DFT results

1. ordered Sb2Se1.5Te1.5, sheet: GGA-PBEsol calculated band gap 0.6 eV
2. ordered Ta0.5Nb0.5O2 (P-42_1m): PET-OMat-S (machine-learned potential) shear modulus (Hill average) 78.30 GPa, Young's modulus (Hill average) 210.9 GPa, elastic constant C11 285.4 GPa, elastic constant C12 179.9 GPa, elastic constant C13 208.0 GPa, elastic constant C33 320.1 GPa
3. Li2PbTiO4 (I-4m2): GLLB-SC (remark: doubtful) electron effective mass 1.04 electron masses
4. MoVS2Se2 (P-6m2): PBE+D3(BJ) volume 18 Å³ per atom
5. AgAuSe (P6_3/mmc): r²SCAN (remark: doubtful: it relaxed to a cell whose proportions differ from the given one's by over 8%) volume 20 Å³ per atom
6. MoCrB8 (C2/m): PET-OMat-S (machine-learned potential) volume 8 Å³ per atom
7. AlB3Sb4 (C2/m): rVV10 density of states within about 0.4 eV of the Fermi level 0.109 states/eV per atom
8. β-Si3N4 (P63/m), -2.4% biaxial strain in the (0001) plane, other dimensions held: r²SCAN energy relative to the unstrained cell 24.75 meV/atom, mean in-plane stress, positive in tension -16.58 GPa
9. GeV3C3Sn (Pmm2): rSCAN density of states within about 0.2 eV of the Fermi level 0.518 states/eV per atom
10. GeBi2Te4, sheet, +3% biaxial strain in its plane: GGA-PBEsol ionization energy 5.3 eV
11. wurtzite CdS: r2SCAN+D3(BJ) calculated smallest direct gap 1.653 eV; vs measured: band gap 2.5 eV
12. Ta4C3N (Pm-3m): r²SCAN volume 11 Å³ per atom
13. ordered GaSe0.875S0.125 (Cm): MACE-MPA-0+D3(BJ) (machine-learned potential) lowest optical phonon at the zone centre (negative if imaginary) 21.60 cm⁻¹
14. CdMnAsCl (R3m), (10-10)-plane biaxial strain: +1%: PET-OMat-S (machine-learned potential) (remark: not the ground state) volume 28 Å³ per atom
15. BaBiO2Br (I4mm), [110] axis strained uniaxially by +1%: PET-OMAD-S (machine-learned potential) energy relative to the unstrained cell 0.705 meV/atom, uniaxial stress, positive in tension 0.993 GPa
16. CoCu (Pmm2): GGA-PBE density of states within about 0.2 eV of the Fermi level 1.059 states/eV per atom, spin polarisation near the Fermi level -68.34 %, largest spin moment on one atom 1.598 μB
17. ordered Hg0.5Mg0.5Se0.5Te0.5 (R3m), +2.25% [11-20]/[0001] shear strain: CHGNet 0.3.0+D3(BJ) (machine-learned potential) (remark: doubtful: it relaxed to a cell whose proportions differ from the given one's by over 8%; without LO-TO splitting) highest zone-center phonon 239 cm⁻¹
18. B2NP (P-6m2), at 4.5 GPa: r2SCAN+rVV10 lattice constant a 2.891 Å, lattice constant c 6.528 Å, density 2.340 g/cm³, mean distance to the nearest neighbour 1.669 Å, shortest distance from N to its first shell of neighbours 1.669 Å, longest distance from N to its first shell of neighbours 1.669 Å
19. ordered PtSSe0.5Te0.5 (C2/m), [010] axis strained uniaxially by +0.5%: r2SCAN+D3(BJ) volume 22 Å³ per atom
20. HfSSe, sheet, uniaxial Δa/a0 = +1.6%, with a the shortest lattice vector: LDA electron affinity 5.3 eV
21. NbNO (I4_1md), +2% axial strain along [110] at fixed cross-section: r²SCAN calculated smallest direct gap 1.730 eV; vs measured: NbNO (P21/c): optical gap 2.1 eV (at an unstated temperature, on a film)
22. Ga2AlSb3 (P3m1): PET-OMat-S (machine-learned potential) volume 30 Å³ per atom
23. WReO6 (P4/mmm): GGA-PBE density of states within about 0.2 eV of the Fermi level 0.168 states/eV per atom
24. Ga2AlAs3 (Imm2): SevenNet-l3i5 (machine-learned potential) (remark: without LO-TO splitting) highest zone-center phonon 327 cm⁻¹
25. IrAg (P-6m2): revPBE density of states within about 0.2 eV of the Fermi level 1.202 states/eV per atom
26. TiNbAl4 (F222): GGA-PBE density 4.105 g/cm³, mean distance to the nearest neighbour 2.750 Å, lattice constant a 5.178 Å, lattice constant b 8.344 Å, lattice constant c 9.313 Å, mean distance from the Nb site to its 10 nearest neighbours 2.832 Å
27. wurtzite CdTe: GGA-PBEsol lattice constant a 4.587 Å, lattice constant c 7.522 Å, density 5.814 g/cm³, mean distance to the nearest neighbour 2.812 Å; vs measured: a = 4.57, c = 7.47 Å (wurtzite, 298 K), density 5.9 g/cm³ (wurtzite, 300 K)
28. Ba2FeNbO6 (Amm2), magnetic ordering: ferromagnetic: GGA-PBEsol density of states within about 0.4 eV of the Fermi level 0.202 states/eV per atom, spin polarisation near the Fermi level -42.55 %, largest spin moment on one atom 3.538 μB
29. BaSrTiPbO6 (Pmm2), (001)-plane biaxial strain: +2.4%: GGA-PBE electron effective mass 0.57 electron masses
30. rocksalt AlAs (Fm-3m): GGA-PBE formation energy -0.2 eV per atom; vs measured: AlAs (cubic, F-43m): formation enthalpy -116.3 kJ/mol (298 K)
31. ordered W0.5Mo0.5S0.75Se1.25 (Pm), under biaxial strain of +2.4% in the (001) plane, other dimensions fixed: PBE+D3(BJ) (remark: doubtful) electron effective mass 0.58 electron masses
32. SnF2 (P42/mnm): LDA formation energy -2.5 eV per atom; vs measured: SnF2 (C2/c): formation enthalpy -648.5 kJ/mol (298.15 K)